Formula	Symmetry	Case	Theory	Remark	Result	measured
Cd6SSe2Te3	Cm	-	r2SCAN	-	unit cell dimension a 16.49 Å; b 4.462 Å; c-axis lattice parameter 10.60 Å; lattice parameter β (conventional cell) 105.6 degrees	-
trigonal VWTaC3	P3m1	-	HISS+SOC	-	calculated energy band gap 0.0 eV	-
monoclinic Cd4Hg6Se4TeS5	Pm	-	PBEsol	-	formation energy from the elements -0.3 eV atom⁻¹	-
CaNiO3	R-3c	(11-20) surface, 8.0 Å film	r²SCAN+rVV10	-	N(E) within ~0.2 eV of E_F 0.493 states/eV per atom	-
orthorhombic In3AsS2	Immm	(100) face, t_film = 7.9 Å	PBEsol	-	N(E) within ~0.2 eV of E_F 0.165 states/eV per atom	-
tetragonal SrAcFeO4	I4mm	point defect H(i)×, supercell size: 35 atoms, reference: pure elements	BEEF-vdW	doubtful: it includes the strain energy of another functional's geometry	ΔE_f 0.6 eV	-
zinc-blende ZnS	F-43m	-	MGGAC	-	calculated maximum gap around the Fermi energy 3.223 eV; calculated energy gap between occupied and unoccupied states 3.223 eV	band gap 3.7 eV (295 K, optical transmission)
orthorhombic Zr2ZnN	Cmcm	(100) face, t_film = 6.5 Å	r2SCAN	doubtful: the cells may differ in a second way, such as a distortion that only some of them made, so their differences needn't come from the stated change	work function Φ 3.4 eV	-
monoclinic Na5NpO6	C2/m	point defect F(O) (site 1 of 2), 1 out of 18	PBEsol	-	ΔE_sub -1.8 eV	-
YIrZn	Cmcm	-	vdW-DF-cx	-	N(E) within ~0.4 eV of E_F 0.485 states/eV per atom	-
rhombohedral HfTi6Sn4	R-3m	(10-11) face, t_film = 14.3 Å	r2SCAN	-	surface energy γ 1.7 J/m²	-
Mo2Sn2SeS7	Pm	-	r²SCAN+rVV10	-	cell volume per atom 21 Å3/atom	-
CsK2Au2	Cmc21	-	PBEsol	-	elastic-constant Debye temperature T_D 93.30 K	-
Ni2Cu	I41/amd	(101) surface, 10.3 Å film	r²SCAN+rVV10	-	calculated energy band gap 0.0 eV	-
TaWS3Se	-	sheet	mBEEF	-	N(E) within ~0.4 eV of E_F 0.403 states/eV per atom	-
monoclinic CoNi2Au3Sn6	C2/m	(100) face, t_film = 19.0 Å	LDA	doubtful: it includes the strain energy of another functional's geometry	surface energy γ 1.4 J/m²	-
Hf4ZrSe10	C2/m	sheet, 1 layer	HSE06+D3	-	ionization potential 6.1 eV	-
tetragonal SrMg4Ag2	P4_2/mnm	(001) face, t_film = 9.1 Å	HSE12s	doubtful: it includes the strain energy of another functional's geometry	surface energy γ 0.7 J/m²	-
Ba4Mg4AlGa3	I4mm	-	r2SCAN	-	ρ 3.938 g/cm³; average nearest-neighbour interatomic distance 3.108 Å; unit cell dimension a 6.780 Å; c-axis lattice parameter 16.19 Å; mean Ga–neighbor distance (4 nearest neighbors) 2.880 Å; mean Al–neighbor distance (4 nearest neighbors) 2.915 Å	-
Gd2Sn2O7	Fd-3m	Cl substituting for O (next to 4 Gd), 1 in 28	HSE06	doubtful	total spin magnetic moment of the cell 56.5 Bohr magnetons; maximum local spin moment 6.861 Bohr magnetons	-
tetragonal Sr2As	I4/mmm	point defect Ge(As), 1 out of 10	MS1	-	total spin magnetic moment of the cell 1 Bohr magnetons; maximum local spin moment 0.034 Bohr magnetons	-
tetragonal TiHfNbC3	I4mm	(110) face, t_film = 4.5 Å	PBEsol	-	N(E) within ~0.2 eV of E_F 0.315 states/eV per atom	-
cubic CuSn2	Fm-3m	(111) face, t_film = 7.4 Å	PET-OMat-S (machine-learned potential)	-	surface energy γ 0.4 J/m²	-
CeH2P2O6	-	La substituting for Ce in a sheet, 1 in 4	GAM	-	work function Φ 6.8 eV	-